DFT results

Task: estimate the MACE-MPA-0 (machine-learned potential) result for Pb2AlNbO6 in P4/mmm, tetragonal.
Answer: K0 166 GPa

Q: What does DFT-r2SCAN give for strontium diphosphate (Sr2P2O7) in C2/m, monoclinic?
A: The formation energy per atom is -2.96 eV per atom.

Task: estimate the LAK result for FeIr2Rh in I-4m2, tetragonal (under an applied pressure of 6 GPa).
Answer: magnetic moment 0.94 Bohr magnetons per atom

Task: estimate the mBJ result for bismuth niobate (BiNbO4) in Cmc21, orthorhombic.
Answer: mh* (harmonic average over directions) 1.984 m_0

Task: estimate the PET-OMAD-S (machine-learned potential) result for molybdenum diarsenide (MoAs2) in C2/m, monoclinic.
Answer: V/N 16.5 A^3/atom
In the lab, MoAs2 (C2) shows a volume of 16.77 Å³/atom (diffraction).

Task: estimate the DFT-PBEsol result for YInN2 in I-42d, tetragonal.
Answer: elastic constant C33 149.5 GPa, elastic constant C44 56.12 GPa, Poisson's ratio (Voigt–Reuss–Hill average) 0.377, aggregate compressional wave velocity VP 5.410 km s⁻¹, transverse sound velocity vt of the polycrystalline aggregate 2.402 km s⁻¹ and θD from elastic constants 316.1 K

Q: What does vdW-DF2 give for MnCdZnO3 in P-3m1, trigonal (remark: not the ground state)?
A: The formation energy per atom is -1.40 eV per atom.

Task: estimate the MACE-MPA-0+D3(BJ) (machine-learned potential) result for SnSiO4 in P63, hexagonal (remark: doubtful: the cell and its end members may not have kept one structure).
Answer: alloy formation enthalpy from the P6322 parent compounds SiO2 and SnO2 16.09 meV per atom

Task: estimate the LAK result for HfVF6 in Fm-3m, cubic (cell parameters taken from HfNbF6).
Answer: magnetic moment 0.38 Bohr magnetons per atom

Task: estimate the DFT-PBEsol result for wurtzite aluminium phosphide (under an applied pressure of 1.5 GPa) (remark: without LO-TO splitting).
Answer: top zone-centre optical mode 443 cm⁻¹

Task: estimate the DFT (LDA) result for Nb2B in R-3m.
Answer: V/N 13.7 A^3/atom

Q: What does SevenNet-0 (machine-learned potential) give for Ba2GaO4 in I4/mmm, tetragonal?
A: The VRH shear modulus G is 36.23 GPa, the Young's modulus (Voigt–Reuss–Hill average) is 95.97 GPa, the elastic constant C11 is 134.5 GPa, the elastic constant C12 is 67.50 GPa, the elastic constant C13 is 70.41 GPa and the elastic constant C33 is 134.7 GPa.

Q: What does DFT (LDA) give for Zn2Hg3Te5 in I-4m2, tetragonal (remark: doubtful: it includes the strain energy of another functional's geometry)?
A: The formation energy per atom is -0.12 eV per atom.

Q: What does DFT-r2SCAN give for HfRu2Ge in Fm-3m, cubic?
A: The V/N is 15.0 A^3/atom.

Task: estimate the DFT-r2SCAN result for HfTaPdSi2 in Cm, monoclinic.
Answer: calculated electronic band gap 0.00 eV

Q: What does PET-MAD-S 1.6 (machine-learned potential) give for Ga2AlPAs2 in I-4m2, tetragonal?
A: The V/N is 22.0 A^3/atom.